DFT results

TiCo₅ (space group Cmmm)
functional: MACE-MPA-0 (machine-learned potential)
remark: without LO-TO splitting
highest zone-center phonon frequency: 241 cm⁻¹

MgBe₂Te₃ (space group Cc)
functional: GGA-PBEsol
remark: without LO-TO splitting
highest zone-center phonon frequency: 467 cm⁻¹

Ti₃Pt₂NiGe₃ (space group P3m1)
functional: PET-OMat-S (machine-learned potential)
remark: without LO-TO splitting
highest zone-center phonon frequency: 309 cm⁻¹

Ti₃Pd₇ (space group C2/m)
functional: PET-OMAD-S (machine-learned potential)
remark: without LO-TO splitting
highest zone-center phonon frequency: 243 cm⁻¹

La2RhSn4 (space group Amm2)
functional: PET-MAD-S 1.6 (machine-learned potential)
remark: without LO-TO splitting
highest zone-center phonon frequency: 214 cm⁻¹

ZnGeN2 (space group R3m)
functional: PET-MAD-S 1.6 (machine-learned potential)
remark: without LO-TO splitting
highest zone-center phonon frequency: 800 cm⁻¹
observed: ZnGeN2 (Pna21): highest zone-centre phonon = 785.9 cm⁻¹ (single crystal, polarized micro-Raman)

Y₃RuAu₂ (space group P4/mmm)
functional: PET-OMat-S (machine-learned potential)
remark: without LO-TO splitting
highest zone-center phonon frequency: 201 cm⁻¹

Fe₆Pt₅Ni (space group Immm)
functional: PET-OMat-S (machine-learned potential)
remark: without LO-TO splitting
highest zone-center phonon frequency: 244 cm⁻¹

Cs₂Al₂P₂S (space group C2/m)
functional: SevenNet-l3i5 (machine-learned potential)
remark: without LO-TO splitting
highest zone-center phonon frequency: 391 cm⁻¹

Co₂NiGa₃ (space group P4/mmm)
functional: GGA-PBEsol
remark: without LO-TO splitting
highest zone-center phonon frequency: 250 cm⁻¹

HfNiSi (space group R3̄m)
functional: GGA-PBEsol
remark: without LO-TO splitting
highest zone-center phonon frequency: 364 cm⁻¹

CoPtCu₂ (space group P4mm)
functional: EAM (force field)
remark: without LO-TO splitting
highest zone-center phonon frequency: 275 cm⁻¹

FeSeS (space group P2₁/c)
functional: GGA-PBEsol
remark: without LO-TO splitting
highest zone-center phonon frequency: 421 cm⁻¹

Cs₂Zn₂STe₂ (space group C2/m)
functional: GGA-PBEsol
remark: without LO-TO splitting
highest zone-center phonon frequency: 352 cm⁻¹

Ti₅Pt₄Pd (space group P4/mmm)
functional: GGA-PBEsol
remark: without LO-TO splitting
highest zone-center phonon frequency: 291 cm⁻¹

Sn₂TeSe₆ (space group C2/m)
functional: PET-OMat-S+D3(BJ) (machine-learned potential)
remark: without LO-TO splitting
highest zone-center phonon frequency: 240 cm⁻¹